## ZnSe in P42/mnm
DFT-PBEsol results
computed direct gap E_g,dir: 1.386 eV
expt.: ZnSe (F-43m): band gap = 2.58 eV (298 K, direct)

## C2HgN2S2 in C2/m
rVV10 results
computed direct gap E_g,dir: 2.069 eV

## LaYO3 in P3m1, -1.5% biaxial strain in the (0001) plane
sX-LDA results
computed direct gap E_g,dir: 5.791 eV

## Ca2RbCsP2 in P4mm
TPSS results
computed direct gap E_g,dir: 1.988 eV

## Na2InGaS4 in I-4
HISS results
computed direct gap E_g,dir: 3.871 eV

## Na2AuH5 in I4mm
HISS results
computed direct gap E_g,dir: 3.057 eV

## 1T-HfSe2 in P-3m1, +0.75% biaxial strain in the (0001) plane
HSE06+D3(BJ) results
computed direct gap E_g,dir: 2.212 eV
expt.: unstrained HfSe2 (1T, P-3m1): smallest direct gap = 2.02 eV (reflectivity)

## GaAl4P5 in I-4, -0.8% biaxial strain in the (001) plane
DD-RSH-CAM results
computed direct gap E_g,dir: 2.759 eV

## Cs2KCo3Se6 in C2/m
HLE16 results
computed direct gap E_g,dir: 0.807 eV

## Zn4O3S in I-42m
DD-r2SCANH results
computed direct gap E_g,dir: 2.963 eV

## Al3GaP2As2 in Amm2, at 2 GPa
DFT-HSE06 results
computed direct gap E_g,dir: 2.128 eV

## Hg2ZnCdSTe3 in Amm2, -2.4% equibiaxial strain in (001)
B3PW91 results
computed direct gap E_g,dir: 0.973 eV

## AgMgCl3 in P-31m
evGW0@r2SCAN results
computed direct gap E_g,dir: 5.771 eV

## Al2InScN4 in R3m
DFT-HSE06 results
computed direct gap E_g,dir: 3.690 eV

## BaCO3 in R3m
HSEsol results
computed direct gap E_g,dir: 6.515 eV

## Cu2AlBS4 in I-4, +0.8% biaxial strain in the (001) plane
DFT-r2SCAN results
computed direct gap E_g,dir: 2.092 eV

## CsKNa2S2 in P4mm
WC results
computed direct gap E_g,dir: 2.337 eV

## TlAgGeSe4 in I-4, in the AgInGeSe4 lattice
PBEsol0 results
computed direct gap E_g,dir: 1.677 eV

## CuPS3 in P42/mnm, at 4 GPa
r2SCAN+D4 results
computed direct gap E_g,dir: 1.405 eV
expt.: CuPS3 (P42/mnm) at ambient pressure: band gap = 2.2 eV (298 K, UV-vis diffuse reflectance)

## cubic Hf3N4, uniaxial strain ∥ [110]: +3%
DFT-HSE06 results
computed direct gap E_g,dir: 1.949 eV
expt.: unstrained Hf3N4 (I-43d): band gap = 1.8 eV (at an unstated temperature, by x-ray absorption and emission)

## HfBa2S2Te2 in I4/mmm
mBJ results
computed direct gap E_g,dir: 0.798 eV

## Zn3MgS3Se in Amm2
PBEsol0 results
computed direct gap E_g,dir: 3.690 eV

## OsGe in P213
DFT-HSE06 results
computed direct gap E_g,dir: 1.015 eV

## AlGa2BP4 in Amm2, ε = -4.5% along [010], all other strain components zero
DFT-HSE06 results
computed direct gap E_g,dir: 1.490 eV

## Al4NAs2P in I-4
DFT-HSE06 results
computed direct gap E_g,dir: 1.629 eV

## Sc2S3 in R-3c
DFT-PBEsol results
computed direct gap E_g,dir: 1.590 eV
expt.: Sc2S3 (Fddd): band gap = 2.78 eV

## B2NAs in P-4m2, at 5 GPa
QSGW results
computed direct gap E_g,dir: 0.968 eV

## OsThH6 in R-3m, +1% equibiaxial strain in (10-10)
DFT-HSE06 results
computed direct gap E_g,dir: 3.661 eV

## Ga3PAs2 in Cmc21, on the lattice of Al3PAs2
DFT-r2SCAN results
computed direct gap E_g,dir: 1.239 eV

## SnWMoSe6 in Cm
HISS results
computed direct gap E_g,dir: 1.119 eV

## Mg2Ca2AsS2Cl in Imm2, in the Ca2Mg2AsSe2Cl lattice
DFT-r2SCAN results
computed direct gap E_g,dir: 2.325 eV

## ScGa2AsS3 in Cm
MGGAC results
computed direct gap E_g,dir: 1.722 eV